We ran PET-OMat-S (machine-learned potential) on Ta6V7 (R-3m) and found that its bulk modulus is 182 GPa.
When In2Al3P3As2 (Imm2) is calculated with MACE-MPA-0 (machine-learned potential), the bulk modulus is 78 GPa.
We ran PET-MAD-S 1.6 (machine-learned potential) on CdHg4S2Se3 (Cm) and found that its bulk modulus is 50 GPa.
When TiRuIrAl (F-43m) is calculated with MACE-MPA-0 (machine-learned potential), the bulk modulus is 253 GPa.
We ran HSE on ZrTiCu (P4/nmm) and found that its bulk modulus is 117 GPa.
We ran PET-OMat-S (machine-learned potential) on W2Co3Pt4 (C2/m) and found that its bulk modulus is 243 GPa.
We ran PET-OMAD-S (machine-learned potential) on Mg2CdZn2Te5 (I-4m2) and found that its bulk modulus is 40 GPa.
We ran MEAM (force field) on TiV2 (P63/mmc) and found that its bulk modulus is 155 GPa.
We ran PET-OMat-S (machine-learned potential) on Ti4AlGeN2 (P-6m2) and found that its bulk modulus is 152 GPa.
When Cs4Cu3AgO4 (Fmm2) is calculated with HSE, the bulk modulus is 24 GPa.
We ran GGA-PBEsol on TiMo11 (Cmmm) and found that its bulk modulus is 265 GPa.
We ran PET-OMat-S (machine-learned potential) on V5MnRu6 (Cmmm) (remark: not the ground state) and found that its bulk modulus is 230 GPa.
When AgAuTe (C2/m) is calculated with r²SCAN (remark: doubtful: it relaxed to a cell whose proportions differ from the given one's by over 8%), the bulk modulus is 31 GPa.
We ran r²SCAN on SrAs2Se3S (P1) and found that its bulk modulus is 21 GPa.
We ran GGA-PBEsol on LaTa2Fe3 (P4/mmm) and found that its bulk modulus is 167 GPa.
We ran PET-MAD-S 1.6 (machine-learned potential) on K2Po (Fm-3m) and found that its bulk modulus is 12 GPa.
When Li2BaCaP2 (C2/m) is calculated with r²SCAN, the bulk modulus is 47 GPa.
When RbVN2 (Fd-3m) is calculated with vdW-DF3-opt1, the bulk modulus is 113 GPa.
When rock-salt SnSe (Fm-3m) is calculated with r²SCAN, the bulk modulus is 53 GPa. As measured, SnSe (GeS-type orthorhombic (Phase I), Pnma) has a bulk modulus of 39.8 GPa (powder, 300 K, EOS fit to synchrotron XRD P-V data).
We ran r²SCAN on Li2TlI3 (P-4m2) and found that its bulk modulus is 17 GPa.
When MnAg3S4 (I-42m) is calculated with GGA-PBEsol, the bulk modulus is 72 GPa.
When Sc5Ti3N8 (R-3m) is calculated with GGA-PBEsol, the bulk modulus is 245 GPa.
We ran rVV10 on NiTa2F12 (P-1) and found that its bulk modulus is 23 GPa.
When Ti2CuAl3 (P63/mmc) is calculated with GGA-PBEsol, the bulk modulus is 126 GPa.
We ran GGA-PBEsol on Ta5Nb3N6 (C2/m) and found that its bulk modulus is 321 GPa.
We ran GGA-PBEsol on MoIr2Al (P4/mmm) and found that its bulk modulus is 289 GPa.
When MgTa2Se2S2 (Pnnm) is calculated with PET-MAD-S 1.6+D3(BJ) (machine-learned potential), the bulk modulus is 80 GPa.
We ran HSE on KRb5Au2Br4 (C2/m) and found that its bulk modulus is 11 GPa.
We ran EAM (force field) on Ti3NiAgAl (I4/mmm) and found that its bulk modulus is 98 GPa.
We ran HSE on Y4BSeS2 (Cmmm) and found that its bulk modulus is 88 GPa.
When Ag6SnSb (P-6m2) is calculated with GGA-PBEsol, the bulk modulus is 100 GPa.
When Ag2AlBO4 (I-4) is calculated with GGA-PBEsol, the bulk modulus is 159 GPa.